Formula	Space group	Functional	Average volume per atom [Å^3/atom]	measured
CsCl-type LaCd	-	r2SCAN meta-GGA	30.4	volume 29.66 Å³/atom (diffraction)
Zn2GaSbN4	Pc	r2SCAN+D4	12.3	-
Ti4MnN2	I4/mmm	r2SCAN meta-GGA	11.7	-
yellow TlI	-	r2SCANh	40.3	volume 38.86 Å³/atom (diffraction)
ε-FeO(OH)	-	r2SCAN+rVV10	8.2	volume 8.19 Å³/atom (diffraction)
Na2LiPO4	Cmc21	r2SCAN meta-GGA	12.0	-
BC2P	I-42d	r2SCAN meta-GGA	8.1	-
La4O4Se3	Amm2	r2SCAN meta-GGA	21.2	volume 21.02 Å³/atom (298 K, diffraction)
Fe6GeAs2	P-62m	DFT (PBE)	12.6	-
YMnAl	R-3m	r2SCAN meta-GGA	20.2	-
Fe6ZnGa	P-6m2	r2SCAN meta-GGA	12.2	-
RbAgCl2	P4/nmm	r2SCAN+rVV10	28.8	-